Computed values

triclinic C6H12S2 [#2], at 1.5 GPa | HSE06+D3 | calculated band gap Eg: 3.3 eV
monoclinic SnRhS [#14] | PBEsol | ΔEf: -0.6 eV per atom
tetragonal SnGaIr2Fe4 [#115], on the lattice of Fe4Ir2GaGe | PBEsol | bulk modulus B: 285 GPa
rhombohedral CoCr [#166] | r2SCAN | crystal density: 8.695 g/cm^3 | mean nearest-neighbor separation: 2.453 Å | unit cell dimension a: 2.453 Å | unit-cell parameter c: 12.20 Å | d_min(Co–any atom): 2.453 Å
magnesium metagermanate ilmenite, -0.5% uniaxial strain along [1-100] | PET-OMAD-S (machine-learned potential) | strain energy: 0.216 meV per atom | uniaxial stress (tension positive): -1.406 GPa
cubic SnCoIrMn [#216] | PET-OMat-S (machine-learned potential) | lowest ω_opt(Γ) (< 0 if imaginary): 158.0 cm-1
tetragonal Ni3Sn [#139] | PET-OMat-S (machine-learned potential) | ΔEf: -0.2 eV per atom [lab value: Ni3Sn (MgCd3 type, P63/mmc): formation enthalpy = -24.6 kcal/mol (298 K)]
monoclinic Zn6HgCd3S10 [#6] | HSE06 | ΔEf: -0.8 eV per atom
GdSb2O4Cl [P4/mmm] | PBEsol | ΔEf: -2.1 eV per atom
Ru2IrO6 [P-3m1], +0.8% biaxial strain in the (0001) plane | r2SCAN | calculated band gap Eg: 0.0 eV
monoclinic Cd8S6TeSe [#6] | N12-SX | calculated band gap Eg: 1.1 eV
cubic GaFe2Ti [#225] | AM05 | magnetization M: 0.2 Bohr magnetons per atom
tetragonal Ga2Mo3 [#127] | rev-vdW-DF2 (remark: doubtful: it includes the strain energy of another functional's geometry) | ΔEf: 0.1 eV per atom
rhombohedral CB4Cl6O [#160] | rVV10 (remark: doubtful: two programs disagree under rVV10) | average electron effective mass: 2.14 m0
tetragonal Sn2PtLaSi [#107] | HSE06 (remark: without LO-TO splitting) | top zone-centre optical mode: 380 cm-1
HfZr5C6 [C2/m] | PET-MAD-S 1.6 (machine-learned potential) | mean atomic volume: 13 Å³ per atom
La6InSn2 [P-62m] | PBEsol | ΔEf: -0.5 eV per atom
monoclinic Cu4Pd2Ti [#12] | r2SCAN | ΔEf: -0.3 eV per atom
hexagonal CoGe (cobalt monogermanide) [#191] | PET-OMat-S (machine-learned potential) | elastic stiffness constant C44: 84.91 GPa | Poisson's ratio (Hill): 0.253 | speed of sound (longitudinal, polycrystalline): 6.004 km s⁻¹ | S-wave velocity of the polycrystalline material: 3.451 km s⁻¹ | ΘD (elastic): 474.3 K [lab value: CoGe (P213): Debye temperature = 403 K (calorimetric, T^3 term of the low-temperature heat capacity)]
monoclinic AsS (arsenic monosulfide) [#15] | HSE06+D3 | calculated band gap Eg: 2.6 eV [lab value: AsS (realgar, P21/c): band gap = 2.5 eV]
monoclinic In2Y4O [#11] | SOGGA11 | DOS near EF (about ±0.4 eV): 0.585 states/eV per atom
monoclinic CaGe3Te4 [#6] | r2SCAN | absorption edge at α = 10 μm⁻¹: 1.055 eV | reflectance R at λ = 589 nm: 50.96 % | refractive index at a wavelength of 589 nm: 4.208 | k at 589 nm: 2.683 | refractive index at a wavelength of 193 nm: 1.075 | k at 193 nm: 1.927
orthorhombic Rh2NbZr2 [#71], on the lattice of Zr2NbCo2 | r2SCAN | DOS near EF (about ±0.2 eV): 0.755 states/eV per atom | Voigt–Reuss–Hill shear modulus: 50.44 GPa | E_Hill: 142.3 GPa | Poisson's ratio (Hill): 0.410 | speed of sound (longitudinal, polycrystalline): 5.912 km s⁻¹ | S-wave velocity of the polycrystalline material: 2.306 km s⁻¹
hexagonal GaTlSSe [#186] | r2SCAN+D4 | calculated lowest direct band-gap energy E_dir: 0.438 eV